Calculated properties

Task: estimate the PBE result for MnCo2Pd (space group P4mm).
Answer: mean atomic volume 12.9 Å^3/atom

Task: estimate the PBE result for indium aluminum telluride (InAlTe3) (space group P63/mmc, hexagonal).
Answer: mean atomic volume 32.5 Å^3/atom

Q: What does RPBE give for barium lead tin oxide (Ba2PbSnO6) (space group Fm-3m, cubic) (remark: without LO-TO splitting)?
A: The highest Γ-point phonon frequency is 629 cm⁻¹.

Q: What does PBE give for AuIn intermetallic (space group R-3m, rhombohedral) (remark: doubtful: it relaxed to a cell whose proportions differ from the given one's by over 8%)?
A: The mean density of states in a window of roughly ±0.2 eV centred on E_F is 0.349 states/eV per atom and the Fermi velocity averaged over the Fermi surface is 12.69 10⁵ m/s.

Task: estimate the PBE result for HfGe3Si2N8 (space group Pm).
Answer: ρ 5.282 g/cm³, average nearest-neighbor distance 1.804 angstrom, lattice parameter a 8.046 angstrom, unit-cell parameter b 3.097 angstrom, c-axis length 8.062 angstrom and conventional unit-cell parameter β 117.9 °

Q: What does r2SCAN give for B11 ZrAg (biaxially strained by -1% in the (100) plane)?
A: The c-axis length is 6.536 angstrom, the ρ is 8.332 g/cm³, the average nearest-neighbor distance is 2.902 angstrom, the shortest Zr–neighbor distance in the first coordination shell is 2.930 angstrom, the distance from Zr to its farthest first-shell neighbor is 3.523 angstrom and the out-of-plane strain normal to (100) is 1.197 %.
As measured, unstrained ZrAg (P4/nmm) has a = 3.468, c = 6.603 Å (diffraction).

Task: estimate the PBE result for hafnium zirconium titanium nitride (Hf2ZrTiN4) (space group Cm, monoclinic) ((001) biaxial strain, ε_∥ = +3%, ε_⊥ = 0).
Answer: mean density of states in a window of roughly ±0.2 eV centred on E_F 0.389 states/eV per atom

Task: estimate the vdW-DF-C09 result for cubic perovskite PbTiO3 (relaxed from Pm-3m).
Answer: mean atomic volume 12.2 Å^3/atom
Measurements on PbTiO3 (P4mm) find a volume of 12.62 Å³/atom (298 K, diffraction).